Simulation summary

r2SCAN predicts that Ti2AlB2N2 (R-3m) (spin-orbit: if heavy) has an electrical resistivity of a square nanowire 8 nm wide at 300 K (r2SCAN, with any SOC correction) of 22.2 μΩ cm. Experimentally, Nb3Ga (Pm-3n) has a volume of 17.21 Å³/atom (diffraction). r2SCAN gives A15 Nb3Ga a cell volume per atom of 17.2 Å3/atom. HSE06 predicts that C22H3 (P-1, no. 2) has a calculated band-gap energy of 0.33 eV. r2SCAN predicts that the (100) face of InSBr (P21/c, no. 14) has a surface energy of 0.02 J/m2. r2SCAN with independent particles and HSE06's gap, at long wavelengths gives Ba4Zr2SnTeO12 (R3, no. 146) a long-wavelength birefringence in the independent-particle approximation of 0.025 and a zero-frequency IPA refractive index n(0) of 2.16. HSE06 predicts that Sr16Al8Ta3Nb5O48 (P4/mmm) has a calculated band-gap energy of 4.67 eV. G0W0 with spin-orbit coupling predicts that TlGaO3 (P63/mmc, no. 194) has a calculated band-gap energy of 1.70 eV. r2SCAN+rVV10 predicts that K2Se3 (Aea2, no. 41) has a bulk modulus B of 19 GPa.